Q: What does r2SCAN meta-GGA give for MgIr2Be2 [I4/mmm]?
A: The computed band gap is 0.0 eV.

Task: estimate the HSE06 hybrid DFT result for KAlSiO4 [R-3m].
Answer: computed band gap 6.3 eV

Task: estimate the HSE06 hybrid DFT result for Na2SiN2 [I-42d].
Answer: computed band gap 3.5 eV

Q: What does HSE06 hybrid DFT give for SrHfO3 [Pnma]?
A: The computed band gap is 5.8 eV.
Experiment gives SrHfO3 (Pnma) a band gap of 6.1 eV (film, spectroscopic ellipsometry).

Task: estimate the HSE06 hybrid DFT result for PbHfS3 [Pnma].
Answer: computed band gap 1.7 eV

Q: What does r2SCAN meta-GGA give for Rb2Mn5S6 [Cm]?
A: The computed band gap is 1.2 eV.

Q: What does HSE06 hybrid DFT give for BiO2 [C2/c]?
A: The computed band gap is 2.3 eV.
In the lab, it shows an optical gap of 2.0 eV (at an unstated temperature).

Task: estimate the HSE06 hybrid DFT result for RbAgSe [P4/nmm].
Answer: computed band gap 1.4 eV

Task: estimate the DFT (PBE) result for CsSn2IrS6 [P-31m].
Answer: computed band gap 1.7 eV

Q: What does HSE06 hybrid DFT give for Tl2Cd3PoTe3 [P-3m1]?
A: The computed band gap is 0.6 eV.

Q: What does HSE06 hybrid DFT give for LiYS2 [P212121]?
A: The computed band gap is 3.2 eV.

Task: estimate the r2SCANh result for Ba3Hf2GeO9 [R-3m].
Answer: computed band gap 5.0 eV

Q: What does r2SCANh give for NaLi2As [Fm-3m]?
A: The computed band gap is 2.1 eV.

Q: What does HSE06 hybrid DFT give for Li3SrMnN3 [R-3]?
A: The computed band gap is 2.7 eV.
As measured, Li3SrMnN3 (R-3) has a band gap of 1.11 eV (powder, diffuse reflectance).

Task: estimate the HSE06 hybrid DFT result for In2HfI6 [P21/c].
Answer: computed band gap 2.2 eV

Task: estimate the DD-r2SCANH with spin-orbit coupling result for Li2SiTeO6 [Pnn2].
Answer: computed band gap 6.4 eV

Task: estimate the DFT (PBE) result for IrSbTe [P213] (without spin polarization).
Answer: computed band gap 0.7 eV

Q: What does HSE06 hybrid DFT give for IrSbP [P21212]?
A: The computed band gap is 0.7 eV.

Q: What does r2SCAN meta-GGA give for Cs4PtCN2 [C2/m]?
A: The computed band gap is 1.7 eV.

Q: What does r2SCAN meta-GGA give for Li3Ti4O9 [Amm2]?
A: The computed band gap is 0.0 eV.

Task: estimate the r2SCAN+rVV10 result for Cs2KBP2 [R-3m].
Answer: computed band gap 2.1 eV

Task: estimate the HSE06 hybrid DFT result for K2NaSb [P42/mmc].
Answer: computed band gap 1.2 eV

Task: estimate the r2SCAN meta-GGA result for LiCo(CN2)2 [Pnnm].
Answer: computed band gap 1.6 eV

Q: What does HSE06 hybrid DFT give for CsMn2P2 [I4/mmm]?
A: The computed band gap is 0.0 eV.